Simulation summary

Task: estimate the PET-OMat-S+D3(BJ) (machine-learned potential) result for ZnMgIn₂Si₂N₆ (No. 1) (1 + 1 superlattice).
Answer: enthalpy of formation -0.8 eV/atom

Task: estimate the DFT (PBEsol) result for PbHg₂GeO₆ (No. 148) (1 + 1 superlattice).
Answer: enthalpy of formation -0.9 eV/atom

Task: estimate the r2SCAN meta-GGA result for CoPd₃Se₂Te₂ (No. 156).
Answer: enthalpy of formation -0.2 eV/atom

Task: estimate the DFT (PBEsol) result for Ru₄NbTaTi₂ (No. 123).
Answer: enthalpy of formation -0.5 eV/atom

Task: estimate the DFT-LDA result for FeCoPdPtB4 (P1) (2 + 2 superlattice).
Answer: enthalpy of formation -0.3 eV/atom

Q: What does RPBE give for RhGe (Pnma) (remark: doubtful: it includes the strain energy of another functional's geometry)?
A: The enthalpy of formation is -0.5 eV/atom.
In the lab, it shows a formation enthalpy of -110 kJ/mol (by direct synthesis calorimetry).

Task: estimate the DFT (PBEsol) result for ZnCdSeTe (P3m1) (3 + 3 superlattice).
Answer: enthalpy of formation -0.5 eV/atom

Task: estimate the r2SCAN meta-GGA result for MoZrGe₂Si₂ (No. 38).
Answer: enthalpy of formation -0.2 eV/atom